Within vdW-DF-cx, hcp Ni (P63/mmc) is found to have a density of states within about 0.2 eV of the Fermi level of 1.972 states/eV per atom, a mean Fermi velocity of 2.006 10⁵ m/s, a spin polarisation near the Fermi level of -82.87 % and a largest spin moment on one atom of 0.641 μB. In experiments on Ni (Fm-3m), the ordered moment is 0.62 μB (for Ni, neutron scattering).
Within PBE+D3(BJ), a two-dimensional structure of Al$_2$SeS (#160) (2-layer-thick film) (remark: doubtful) is found to have an electron affinity of 4.03 eV.
Within GGA-PBEsol, CuNiSeS (#156) is found to have a density of 5.834 g/cm³, a mean distance to the nearest neighbour of 2.241 Å, a lattice constant a of 3.673 Å, a lattice constant c of 17.05 Å, a mean distance from S to its 4 nearest neighbours of 2.242 Å and a mean distance from Se to its 4 nearest neighbours of 2.317 Å.
A neutral Zn vacancy (V$_{Zn}$) in CdZnS$_2$ (#160) (28-atom supercell, referenced to the pure elements) was studied in PET-OMat-S (machine-learned potential), where its formation energy equals 4.08 eV.
KSc$_3$VP$_4$ (#215) was studied in revPBE (remark: doubtful), where its density of states within about 0.4 eV of the Fermi level equals 0.921 states/eV per atom.
Within r2SCAN meta-GGA, Ti$_5$SiN$_8$ (#82) is found to have a lattice constant a of 7.013 Å and a lattice constant c of 6.915 Å.
Neutral As on the S site (As$_{S}$) (site 2 of 3) in a sheet of As$_4$S$_3$Se$_3$ (30-atom supercell, referenced to the pure elements) was studied in PET-OMAD-S (machine-learned potential), where its formation energy equals 0.67 eV.
A (111) slab of L12 Fe$_3$Ge (film 4.2 angstroms in thickness) was studied in GGA-PBE (remark: doubtful: it includes the strain energy of another functional's geometry), where its surface energy equals 1.52 J/m2.